Calculated properties

With r²SCAN+rVV10, we obtain for AlYBa$_2$Te$_5$ in Cmc2$_1$, #36 an electric field gradient (EFG) V$_{zz}$ at yttrium nuclei of -1.32 ×10²¹ V/m², a η$_Q$(Y) of 0.87, an electric field gradient (EFG) V$_{zz}$ at aluminum nuclei of -1.32 ×10²¹ V/m², a η$_Q$(Al) of 0.41, an abs(C$_Q$) for Al of 4.69 MHz and a highest ν$_{NQR}$(Al) of 1.36 MHz.
With r²SCAN+rVV10, we obtain for SnSe in R3m, #160 an electric field gradient (EFG) V$_{zz}$ at tin nuclei of -0.72 ×10²¹ V/m², a η$_Q$(Sn) of 0.00, an electric field gradient (EFG) V$_{zz}$ at selenium nuclei of -0.53 ×10²¹ V/m² and a η$_Q$(Se) of 0.00.
With r2SCAN meta-GGA, we obtain for VBiO$_4$ in Pnna, #52 an electric field gradient (EFG) V$_{zz}$ at bismuth nuclei of -44.8 ×10²¹ V/m², a η$_Q$(Bi) of 0.28, an abs(C$_Q$) for Bi of 457 MHz, a highest ν$_{NQR}$(Bi) of 75.7 MHz, an electric field gradient (EFG) V$_{zz}$ at vanadium nuclei of 4.19 ×10²¹ V/m² and a η$_Q$(V) of 0.46. As measured, VBiO4 (C2/c) has a field gradient asymmetry of 0.38 (for V, by solid-state ⁵¹V NMR, on a polycrystal).
With r²SCAN+rVV10, we obtain for YPTeS$_3$ in P$\bar{1}$, #2 an electric field gradient (EFG) V$_{zz}$ at yttrium nuclei of -2.11 ×10²¹ V/m², a η$_Q$(Y) of 0.52, an electric field gradient (EFG) V$_{zz}$ at phosphorus nuclei of -2.88 ×10²¹ V/m², a η$_Q$(P) of 0.18, an electric field gradient (EFG) V$_{zz}$ at tellurium nuclei of 79.0 ×10²¹ V/m² and a η$_Q$(Te) of 0.11.
With r²SCAN+rVV10, we obtain for Th$_2$KCs$_3$Se$_6$ in C2/m, #12 an electric field gradient (EFG) V$_{zz}$ at potassium nuclei of 2.18 ×10²¹ V/m², a η$_Q$(K) of 0.51, an abs(C$_Q$) for K of 3.19 MHz, a highest ν$_{NQR}$(K) of 1.66 MHz, an electric field gradient (EFG) V$_{zz}$ at thorium nuclei of 15.0 ×10²¹ V/m² and a η$_Q$(Th) of 0.58.
Calculations on Au$_2$CaBa in P6$_3$/mmc, #194 with r2SCAN meta-GGA yield an electric field gradient (EFG) V$_{zz}$ at barium nuclei of -5.75 ×10²¹ V/m², a η$_Q$(Ba) of 0.00, an abs(C$_Q$) for Ba of 32.8 MHz, a highest ν$_{NQR}$(Ba) of 16.4 MHz, an electric field gradient (EFG) V$_{zz}$ at calcium nuclei of 4.26 ×10²¹ V/m² and a η$_Q$(Ca) of 0.00.
Calculations on Co$_3$VHf$_2$ in R$\bar{3}$m, #166 with r2SCAN meta-GGA yield an electric field gradient (EFG) V$_{zz}$ at hafnium nuclei of 10.4 ×10²¹ V/m², a η$_Q$(Hf) of 0.00, an abs(C$_Q$) for Hf of 846 MHz, a highest ν$_{NQR}$(Hf) of 181 MHz, an electric field gradient (EFG) V$_{zz}$ at vanadium nuclei of 0.11 ×10²¹ V/m² and a η$_Q$(V) of 0.00.
With r²SCAN+rVV10, we obtain for OsRb$_2$Cl$_6$ in I4/mmm, #139 an electric field gradient (EFG) V$_{zz}$ at rubidium nuclei of -0.98 ×10²¹ V/m², a η$_Q$(Rb) of 0.00, an abs(C$_Q$) for Rb of 3.18 MHz and a highest ν$_{NQR}$(Rb) of 1.59 MHz.